First-principles data

SnO2 in P3121, (0001) surface, 10.4 Å film / PBE+D3(BJ) / surface energy: 0.96 J/m2
Ga2CO(11-20) surface in P3m1, trigonal, 9.9 Å thick layer / PW91 (remark: doubtful) / work function: 4.81 eV
ordered ZnSe0.5Te0.5(11-20) surface in R3m, rhombohedral, 6.2 Å thick layer / PBEsol / electron affinity: 3.79 eV
As2Se3, neutral Se vacancy (site 2 of 3) in a sheet, 30-atom cell / LDA / electron affinity: 4.77 eV
In4P2AsSb in R3m, Sn substituting for In (next to 3 P and 1 Sb), 25% Sn / PBE+D3(BJ) / theoretical gap between filled and empty levels: 0.000 eV
MgPb in R-3m / PET-OMat-S (machine-learned potential) / volume: 26.9 Å³/atom
ordered Hf0.5Ti0.5GeSi(100) surface in C2, monoclinic, 8.7 Å thick layer / PBEsol / work function: 4.14 eV
Pt-Ga compound Pt3Ga in R-3m, rhombohedral / PBEsol / volume: 14.7 Å³/atom; vs experiment: Pt3Ga (P4/mbm): volume 14.76 Å³/atom (diffraction)
mercury barium copper oxide HgBa2CuO4 in P4/mmm, tetragonal / r2SCAN / density of states within about 0.4 eV of the Fermi level: 0.131 states/eV per atom
TaNbN2 in P-6m2 / PET-OMAD-S (machine-learned potential) / volume: 10.4 Å³/atom
ordered Hf0.5Ti0.5O2(010) surface in P2_1/m, monoclinic, 3.8 Å thick layer / HSE06 / electron affinity: 2.87 eV
ordered TaSe1.5S0.5, sheet / PBE (remark: doubtful: it includes the strain energy of another functional's geometry) / energy of formation: -0.87 eV/atom
Ti2Sn2S7Se in P3m1, Al substituting for Sn (site 2 of 2), 1 in 6 / MACE-MPA-0+D3(BJ) (machine-learned potential) / substitution energy: -1.07 eV
ordered InP0.6Sb0.4(11-20) surface in R3m, rhombohedral, 8.7 Å thick layer / PBE+D3(BJ) (remark: doubtful: it includes the strain energy of another functional's geometry) / surface energy: 0.57 J/m2
tungsten carbide W6C5 in C2/m, monoclinic, (110) face, 13.1 Å thick layer / PET-OMat-S (machine-learned potential) / surface energy: 1.84 J/m2
LiAg2Cd in Fm-3m, (110) surface, 4.6 Å film / r2SCAN / theoretical band gap: 0.00 eV
MgNiO2 in R-3m, (11-20) surface, 4.5 Å film / rigid-ion Morse (force field) / surface energy: 2.08 J/m2
In2GaS3, sheet / PW91 / theoretical band gap: 2.15 eV
BeTe in F-43m, (110) surface, 6.0 Å film / LAK (remark: doubtful: it includes the strain energy of another functional's geometry) / surface energy: 0.46 J/m2
w-BN in P63mc, Zn substituting for B, 1 in 24 / PBE / theoretical widest gap near the Fermi level: 5.079 eV / theoretical gap between filled and empty levels: 0.000 eV; vs experiment: undoped BN (h-BN, P63/mmc): band gap 5.9 eV (approximate)
nickel aluminum arsenide Ni2AlAs in Pmc2_1, orthorhombic / PBE / lattice constant a: 3.598 Å / lattice constant b: 5.691 Å / lattice constant c: 5.321 Å / density: 6.684 g/cm³ / mean distance to the nearest neighbour: 2.368 Å / shortest distance between two atoms: 2.328 Å
scandium indium nitride Sc5InN6 in C2/m, monoclinic, neutral missing nitrogen atom (next to 2 In and 4 Sc), supercell size: 36 atoms, reference: pure elements / PET-OMAD-S (machine-learned potential) / defect formation energy: 2.53 eV
W2NbGeSi5 in Cm, monoclinic, neutral germanium antisite on the tungsten site (next to 2 Ge and 8 Si), 27-site supercell / rev-vdW-DF2 / density of states within about 0.4 eV of the Fermi level: 0.266 states/eV per atom
ordered SrZr0.5Ti0.5O3(100) surface in I4/m, tetragonal, 8.5 Å thick layer / PBE / ionization energy: 5.95 eV
ordered MoSe1.5Te0.5 in P3m1, trigonal, neutral missing molybdenum atom (next to 3 Se and 3 Te), supercell size: 24 atoms, reference: pure elements / PBE+D3(BJ) / defect formation energy: 3.80 eV
ferroelectric LiTaO3 in R3c, Pb substituting for Li, 1 in 8 / SCAN / theoretical widest gap near the Fermi level: 2.755 eV / theoretical gap between filled and empty levels: 0.000 eV; vs experiment: undoped LiTaO3 (R3c): band gap 4.7 eV
SnGe4C in P3m1, trigonal, antimony-on-tin substitution, substitution level 1/4 / PBEsol / density of states within about 0.4 eV of the Fermi level: 0.202 states/eV per atom
tantalum titanium silicide TaTiSi2 in R-3m, rhombohedral, (11-20) face, 3.6 Å thick layer / PET-OMat-S (machine-learned potential) / surface energy: 1.74 J/m2
strontium gallium nitride Sr6GaN5 in P6_3/mcm, hexagonal, neutral missing strontium atom, 24-site supercell / HSE06 (remark: doubtful) / theoretical widest gap near the Fermi level: 0.817 eV
stishovite (SiO2) in P42/mnm, (110) surface, 11.8 Å film / PBEsol / theoretical smallest direct gap: 3.894 eV; vs experiment: bulk SiO2 (P42/mnm): optical gap 8.75 eV (single crystal, 290 K, optical absorption threshold)
Mo-Ru compound MoRu in P-6m2, hexagonal, (11-20) face, 4.1 Å thick layer / LDA / work function: 4.41 eV
Rh-Pb compound RhPb2 in I4/mcm, tetragonal, neutral oxygen interstitial, 24-site supercell / r2SCAN / density of states within about 0.4 eV of the Fermi level: 0.501 states/eV per atom